{"compound": "SnS2", "space_group": "Fd-3m", "system": "(001) surface, 10.4 Å film", "method": "PBE+D3", "electron affinity (EA) [eV]": 5.0, "measured": "SnS2 (2H polytype, hexagonal layered, P-3m1): electron affinity 4.16 eV (single crystal, (001) face, 300 K, IPES and XPS secondary electron cut-off)"}
{"compound": "In3Ga3S3TeSe2", "system": "sheet", "method": "LDA", "remark": "doubtful", "electron affinity (EA) [eV]": 3.8}
{"compound": "(11-20) CdZnSeTe surface", "space_group": "P3m1, trigonal", "system": "film thickness 4.3 Å", "method": "GGA-PBE", "electron affinity (EA) [eV]": 3.4}
{"compound": "(11-20) Ga3AlAs3Sb surface", "space_group": "P3m1, trigonal", "system": "film thickness 6.2 Å", "method": "GGA-PBE", "electron affinity (EA) [eV]": 4.5}
{"compound": "TaIrTe4", "system": "sheet", "method": "GGA-PBE", "electron affinity (EA) [eV]": 4.4}
{"compound": "(100) Ga2PAs surface", "space_group": "C2/m, monoclinic", "system": "film thickness 19.7 Å", "method": "PBE+D3", "electron affinity (EA) [eV]": 4.5}
{"compound": "WMoSSe3", "space_group": "Cm, monoclinic", "system": "sheet, 2L", "method": "LDA", "remark": "doubtful", "electron affinity (EA) [eV]": 4.4}
{"compound": "Ge (germanium)", "space_group": "Ia-3, cubic", "system": "(110) surface, H-terminated 9.8 Å slab", "method": "r²SCAN", "electron affinity (EA) [eV]": 4.3}
{"compound": "(11-20) 2H-SiGe surface", "system": "H-terminated 9.9 Å slab", "method": "r²SCAN", "electron affinity (EA) [eV]": 3.1}
{"compound": "(010) monoclinic lithium metaborate surface", "system": "film thickness 4.4 Å", "method": "HSE06@PBE", "electron affinity (EA) [eV]": 1.7}
{"compound": "(110) 3C-silicon carbide surface", "system": "H-terminated 7.7 Å slab", "method": "GGA-PBE", "electron affinity (EA) [eV]": 3.0}
{"compound": "InBiBr6", "system": "sheet", "method": "HSEsol", "electron affinity (EA) [eV]": 3.9}